First-principles data

crystal; space group; case; lab value; functional; remark; result
LaYNi2C4; #25; neutral yttrium vacancy, 32-atom cell, μ_i = μ_i(pure element); -; r2SCAN; -; E_form 3.28 eV
C15 HfZn2; #227; scandium replacing hafnium, substitution level 1/8; -; PW91; -; electronic density of states near the Fermi level (within about 0.4 eV) 0.898 states/eV per atom
Ba3Sc2O6(101) surface; #139; 12.1 Å thin film; -; r2SCAN+rVV10; -; conduction band minimum below the vacuum level 1.58 eV
Ta2TiC3; P-3m1; (10-10) surface, 10.8 Å film; -; WC; doubtful: it includes the strain energy of another functional's geometry; surface energy σ 4.21 J m⁻²
zirconium disilicide(001) surface; #63; 3.7 Å thin film; ZrSi2 (Cmcm): work function 3.9 eV; LDA; -; work function φ 4.40 eV
NiAs-type chromium antimonide(10-10) surface; #194; 10.4 Å thin film; -; PBE; -; work function φ 4.82 eV
In2TeP; #166; chlorine replacing phosphorus, substitution level 1/7; -; LDA; -; substitutional energy -1.38 eV
TiIrBr6; #5; 2D form, 1-layer; -; LDA; -; conduction band minimum below the vacuum level 4.94 eV
Cd3Se2S; Cmc21; (010) surface, 11.0 Å film; -; HSE06@PBE; -; conduction band minimum below the vacuum level 4.31 eV
ordered Hf0.5Zr0.5S2; #10; arsenic replacing sulfur (next to 1 Hf and 2 Zr), +2% biaxial strain in the (100) plane ({0001} of the parent hexagonal lattice), 1 in 16 substituted; -; rev-vdW-DF2; -; substitutional energy 2.78 eV
Cu3Au-type Mg3In; -; neutral interstitial indium, indium-rich, 32 atoms/cell; -; MACE-MPA-0 (machine-learned potential); -; E_form 1.87 eV
HfSnO4; Cmmm; neutral O vacancy (next to 1 Hf and 2 Sn), 24-atom cell, from the pure elements; -; PBE; -; E_form 4.19 eV
TaNbRu2; P4/mmm; -; -; MACE-MPA-0 (machine-learned potential); -; frequency of the lowest Γ-point optical mode (negative values denote imaginary frequencies) 74.59 cm-1
NbW2MoSe8; #25; neutral selenium vacancy (site 1 of 4), 24-site supercell; -; rSCAN; doubtful; electronic density of states near the Fermi level (within about 0.4 eV) 0.314 states/eV per atom
Co2NiCu2; #71; -; -; LDA; -; net magnetization 0.66 Bohr magnetons per atom
In3NPSb; #156; neutral phosphorus vacancy, 24-site supercell; -; WC; -; electronic density of states near the Fermi level (within about 0.4 eV) 0.281 states/eV per atom
beta-silicon nitride(0001) surface; #176; 7.3 Å thin film; Si3N4 (phase not stated): mean surface energy 1.8 J/m² (clean powder surface); LDA; doubtful: it includes the strain energy of another functional's geometry; surface energy σ 3.10 J m⁻²
In2SbCl; #187; 2D form, 3 ML; -; rev-vdW-DF2; -; cleaving energy -0.38 J m⁻²
HfNiSi2; Pmn21; (100) surface, 7.7 Å film; -; PBEsol; -; work function φ 4.19 eV
delafossite copper indium oxide; #166; -; volume 13.60 Å³/atom (diffraction); PBE; -; V/N 14.1 Å^3/atom
GeC2Si3N8; #6; -; -; SCAN; doubtful: it includes the strain energy of another functional's geometry; excess enthalpy over a mechanical mixture of Pm Ge3Si3N8 and Pm C3Si3N8 -38.40 meV per atom
Nb3CN2; #187; molybdenum replacing niobium (next to 3 C and 3 N), substitution level 1/12; -; PW91; -; electronic density of states near the Fermi level (within about 0.4 eV) 0.339 states/eV per atom
epsilon-dititanium nitride(100) surface; -; 7.4 Å thin film; -; PBE; -; surface energy σ 2.72 J m⁻²
Te5Se; C2; -; -; r2SCAN+D3(BJ); -; compression modulus 22 GPa